Simulation summary

Calculations on manganese metagermanate (space group Pbca) with HSEsol yield a computed minimum direct band gap of 2.70 eV.
Calculations on paramelaconite (Cu4O3) with optB86b-vdW yield a heat of formation of -0.58 eV atom⁻¹.
Experimentally, NdPO4 (P21/c) has a bulk modulus of 127 GPa (polycrystal). With optB86b-vdW, we obtain for monazite-(Nd) (neodymium(III) phosphate) a K_0 of 123 GPa.
With rev-vdW-DF2, we obtain for Ba2GdInSe5 (space group Cmc21) a heat of formation of -1.69 eV atom⁻¹.
Measurements on LiNbO3 (R3c) find a refractive index of 2.2 (at 1550 nm) and a size of the birefringence of 0.0919 (single crystal, at 600 nm). Calculations on ferroelectric lithium metaniobate (at the r2SCAN geometry) with r2SCAN with independent particles and G0W0's gap, at 589 nm yield a refractive index of 2.19 and a linear birefringence of 0.101.
In the lab, BaSe (Fm-3m) shows a = 6.633 Å (cubic). With revPBE, we obtain for rock salt barium monoselenide a unit-cell edge length a of 6.724 angstrom.
Calculations on KInS2 (space group C2/c) with SCAN yield a computed minimum direct band gap of 2.63 eV.
Experiment gives LaRh2 (Fd-3m) a volume of 18.49 Å³/atom (diffraction). With SCAN, we obtain for C15 LaRh2 an average volume per atom of 18.4 Å3/atom.
Experimentally, K2Mg(CO3)2 (R-3m) has a bulk modulus of 57 GPa (single crystal, synchrotron single-crystal XRD in a diamond-anvil cell). With r2SCAN+D4, we obtain for dipotassium magnesium dicarbonate (space group R-3m) a K_0 of 67 GPa.
Experimentally, EuIr2Si2 (I4/mmm) has a Debye temperature of 270 K (single crystal, calorimetric, low-temperature specific heat). With HSE06+D3, we obtain for EuIr2Si2 (space group I4/mmm) a Θ_D of 407 K.
Measurements on PbFe12O19 (P63/mmc) find a = 5.88, c = 23.02 Å (β, hexagonal). With HSE06, we obtain for magnetoplumbite (lead hexaferrite) a unit-cell edge length a of 5.884 angstrom and a lattice parameter c of 23.048 angstrom.
With r2SCAN, we obtain for zincochromite (zinc chromite) a binding energy per atom relative to free atoms of 5.09 eV atom⁻¹.
Measurements on Cu6Sn5 (C2/c) find a shear modulus of 35.9 GPa (ultrasonic pulse-echo), a Young's modulus of 112.3 GPa (η, monoclinic) and a Poisson's ratio of 0.31 (ultrasonic pulse-echo). Calculations on Cu6Sn5 (space group C2/c) with r2SCAN+D3 yield a polycrystalline shear modulus G of 46.0 GPa, a polycrystalline elastic modulus E of 120 GPa, a Poisson's ratio of a randomly oriented polycrystal of 0.301, a single-crystal elastic constant C11 of 172 GPa, a single-crystal elastic constant C12 of 67.8 GPa and a single-crystal elastic constant C13 of 63.9 GPa.
Calculations on Ti2GeC MAX phase with r2SCAN0 yield a polycrystalline shear modulus G of 124 GPa, a polycrystalline elastic modulus E of 303 GPa, a Poisson's ratio of a randomly oriented polycrystal of 0.222, a single-crystal elastic constant C11 of 329 GPa, a single-crystal elastic constant C12 of 95.3 GPa and a single-crystal elastic constant C13 of 113 GPa.
Calculations on witherite (BaCO3) (space group Pnma) with PBE0 yield a computed minimum direct band gap of 7.05 eV.
Calculations on wolframite-type MgMoO4 (space group P2/c) (on the r2SCAN+rVV10 structure) with r2SCAN yield an electronic dielectric constant of 4.51.